Al3CuPtNi (Pmm2), at 7.5 GPa | LAK | density of states within about 0.2 eV of the Fermi energy: 0.395 states/eV per atom
Ta (Cccm) | MACE-MPA-0 (machine-learned potential) | cell volume per atom: 18.4 A^3/atom [expt.: Ta (P-421m): volume = 18.34 Å³/atom (diffraction)]